Computed values

DFT-r2SCAN gives Mg₈FeIn₇F₄₀ (No. 5) a mean atomic volume of 12.9 Å3/atom. the study of adsorption in HSE06 (starting from r²SCAN's structures) predicts that the (010) surface of BaCrN2 (Cmce) has a chlorine adsorption energy calculated with the HSE06 hybrid functional of -2.42 eV. DFT-r2SCAN gives a neutral S vacancy in Tl3TaS4 (I-43m) (S-rich) a defect formation energy of 4.20 eV. DFT-r2SCAN predicts that LiAg₂Sn (No. 194) has a magnetic moment per atom of 0.00 μB per atom. DFT-HSE06 predicts that CaTi5O11 (Pnma) has an energy cost of the most favourable interchange of two atoms of different species of 2.56 eV. r²SCANh predicts that Ag₁₆HgZn₇Si₈Se₃₂ (No. 82) has a theoretical density of 5.48 g/cm^3 and an E_hull (compound itself excluded from the hull) of 1 meV per atom. r²SCAN+rVV10 gives PbGe(BO₃)₂ (No. 148) a rigidity modulus of 62 GPa and a Young's modulus of 161 GPa. r²SCAN+rVV10 gives AgZn2InS4 (I-42m) a mean atomic volume of 21.6 Å3/atom. learned potential, on a structure that it relaxed and DFT didn't gives the (021) surface of Zr6C5 (C2/m) a MLIP adsorption energy of CO at the MLIP-relaxed geometry, without DFT relaxation of -2.10 eV. DFT-r2SCAN gives Hf₃MnRu₄ (No. 123) a mean formation energy of a set of vacancies of 2.44 eV. the study of a defect (r²SCAN+rVV10, against HSE06's band edges) gives interstitial Pd in PdSiSe3 (C2/m) an E_f(defect) at EF = (EV + EC)/2 for the most favorable chemical potentials of 1.36 eV and a midgap interstitial formation energy E_form relative to the elemental phase of 0.84 eV. DFT-r2SCAN predicts that CuZr15O32 (P1) has an enthalpy of formation of -3.47 eV atom⁻¹. a learned potential, on slabs that it relaxed and DFT didn't predicts that C49 zirconium disilicide has a weighted surface energy ⟨γ⟩ from the Wulff construction (slabs optimised with an ML potential, not with DFT) of 1.90 J/m², a relative area of the predominant {hkl} family on the equilibrium crystal shape (ECS), from MLIP-optimized slabs without DFT reoptimization of 17 %, an equilibrium morphology flatness from MLFF-optimised slabs without DFT re-optimisation of 1.106, a Wulff shape elongation (MLIP-relaxed slabs, no DFT relaxation) of 1.03 and a Wulff particle sphericity Ψ (surface slabs relaxed by a machine-learning force field, not DFT) of 0.97. r²SCAN+rVV10 gives Pt2Se3 (R-3m) a rigidity modulus of 34 GPa and a Young's modulus of 86 GPa. DFT (LDA) predicts that ZrTi₂ (No. 191) has a rigidity modulus of 43 GPa and a Young's modulus of 115 GPa. r²SCAN+rVV10 predicts that a Sc₄ZrO(711̄) slab (No. 15) has a work function Φ of 3.02 eV. r²SCAN+rVV10 gives Mg2GeSe4 (I-4) a magnetic moment per atom of 0.00 μB per atom. DFT-HSE06 predicts that AgCuP₂S₂ (No. 11) has a calculated band gap of 0.57 eV. DFT-r2SCAN predicts that Y₃InO₆ (No. 148) has a magnetic moment per atom of 0.00 μB per atom. DFT-r2SCAN predicts that a Sc₅Si₃(0001) slab (No. 193) has a work function Φ of 2.66 eV. DFT-r2SCAN gives Ce₂FeIr₃ (No. 166) a rigidity modulus of 65 GPa and a Young's modulus of 173 GPa. DD-r²SCANH with spin-orbit coupling gives GaAl2N3 (Cm) a calculated band gap of 5.52 eV. As measured, GaAl2N3 (alloy, P63mc) has a band gap of 4.87 eV (film, optical transmittance and reflectance). r²SCAN+rVV10 gives K2TeS3 (P-3) a mean atomic volume of 30.5 Å3/atom. Experimentally, K2TeS3 (P21/c) has a volume of 31.75 Å³/atom (293 K, diffraction). DFT-r2SCAN gives the (120) surface of MgZn4S5 (I-4) a surface energy per unit area of 0.57 J/m².